When rhombohedral VSn2GaLa12O24 [R-3] is calculated with HSE06, the calculated band gap is 1.8 eV.
We ran DD-r²SCANH with spin-orbit coupling on monoclinic Zn7BiO3F13 [P2_1/m] and found that its calculated band gap is 3.8 eV.
When SrCa2N2 [C2/m] is calculated with r2SCAN, the calculated band gap is 0.4 eV.
In experiments on Cu3AsS4 (Pmn21), the band gap is 1.36 eV. We ran HSE06+D3 on enargite (Cu3AsS4) and found that its calculated band gap is 1.4 eV.
When TiSnO3 (R-3) is measured, the band gap is 1.82 eV (powder, diffuse reflectance). We ran HSE06 on ilmenite-type TiSnO3 [R-3] and found that its calculated band gap is 2.2 eV.
When hexagonal AlW3N6 (aluminum tungsten nitride) [P6_3/mcm] is calculated with r2SCAN, the calculated band gap is 1.5 eV.
We ran GW (G0W0 from r²SCAN) on triclinic LiC32O4N2H33 [P1] and found that its calculated band gap is 4.4 eV.
When rhombohedral IrB6O12 [R-3] is calculated with HSE06, the calculated band gap is 2.2 eV.